Calculated properties

InAlTe2 (R3m) was studied in RPA@r²SCAN, where its energy relative to the I4/mcm phase equals 103.7 meV atom⁻¹.

Within evGW0@r²SCAN, YNbO4 (#115) is found to have a calculated minimum direct band gap of 3.436 eV. Experiment gives YNbO4 (C2/c) a band gap of 4.4 eV (transmittance).

Within r2SCAN, Rb3NbSe3Te (#9) is found to have a formation energy per atom of -1.25 eV per atom.

La2CrRu3P4 (#115) was studied in r2SCAN (remark: doubtful), where its density of electronic states g(E) within roughly 0.2 eV on either side of the Fermi level equals 0.514 states/eV per atom.